* strontium lutetium oxide (Sr$_{3}$Lu$_{2}$O$_{6}$) (space group I4/mmm), (101) facet, top layer O, then Lu, from the bulk band edges: r2SCAN electron affinity 1.01 eV
* chromium nickel boride (Cr$_{2}$NiB$_{2}$) (space group Immm), Vac$_\text{B}^{×}$, in the boron-rich limit: r2SCAN formation energy 2.01 eV
* titanium trisulfide (space group P2$_{1}$/m), (100) facet, top layer S, then S and Ti, from the bulk band edges: HSE06 ionization energy 5.62 eV
* SrTiO3 (space group P4mm): r2SCAN volume 11.9 Å³ per atom; vs lab value: SrTiO3 (Pm-3m): volume 11.91 Å³/atom (diffraction)
* Ge2 Pd2 U1 (001) (space group #139), top layer U, then Ge and, on the other side, top layer Ge, then 2 Pd: r2SCAN mean surface energy 1.38 J/m², mean tensile surface stress averaged over directions 0.0 N/m
* RbZn$_{2}$(BO$_{3}$)Cl$_{2}$ (space group R32), Vac$_\text{Zn}$: r²SCAN with HSE06 band edges transition level above valence band (-1/-2) 2.76 eV, transition level below conduction band (-1/-2) 2.85 eV
* ordered Hf$_{0.5}$Ti$_{0.5}$N (space group R$\bar{3}$m), (0001) facet, top layer half a plane of Ti, then N: r2SCAN surface energy 2.95 J/m²
* monoclinic HfO2 (space group P21/c), Ca on Hf's site next to Nb on Hf's site: HSE06 (remark: the host may rearrange around Ca_Hf–Nb_Hf(+1)) net spin moment (charge +1) 0 μB
* Ba$_{2}$UO$_{2}$(PO$_{4}$)$_{2}$ (space group P$\bar{1}$), (01$\bar{1}$) facet, top layer O, then 2 O: r2SCAN surface energy 0.33 J/m²
* scandium manganese aluminum silicide (Sc$_{3}$Mn$_{3}$Al$_{7}$Si$_{5}$) (space group P6$_{3}$/mmc), (10$\bar{1}$0) facet, top layer 4 Al, then Si: r2SCAN work function 4.38 eV
* Fe(SeO$_{3}$)F (space group P2$_{1}$/c): r²SCAN+U magnetic moment 0.00 μB per atom
* Ba2Sc2(B2O5)(BO3)2 (space group C2/c), N on O's site, site 4e at 0 0.58 0.25: DD-RSH-CAM transition level above valence band (+1/0) 1.94 eV, transition level below conduction band (+1/0) 5.71 eV, transition level above valence band (0/-1) 3.63 eV, transition level below conduction band (0/-1) 4.02 eV
* MgSnAsP (space group I212121), Mg on Sn's site: r²SCAN+rVV10 with HSE06 band edges (remark: further charges may be stable) transition level above valence band (-1/-2) 0.74 eV, transition level below conduction band (-1/-2) 0.98 eV
* erbium molybdenum boride (ErMoB$_{4}$) (space group Pbam), (100) facet, top layer B (out of ErMoB), then B, ErMo (out of ErMoB) and B, from the bulk band edges: HSE06 (remark: 4f levels left out) electron affinity 4.21 eV
* ordered Cd$_{0.75}$Zn$_{0.25}$Se (space group P$\bar{4}$3m), N$_\text{Se}$: r²SCAN+rVV10 with HSE06 band edges (remark: further charges may be stable) unpaired electrons (charge 0) 1, unpaired electrons (charge -1) 0.00
* lutetium bismuth oxide (LuBi$_{3}$O$_{6}$) (space group R$\bar{3}$), Sn$_\text{Bi}$: r²SCAN with HSE06 band edges transition level above valence band (+1/-1) 2.38 eV, transition level below conduction band (+1/-1) 1.07 eV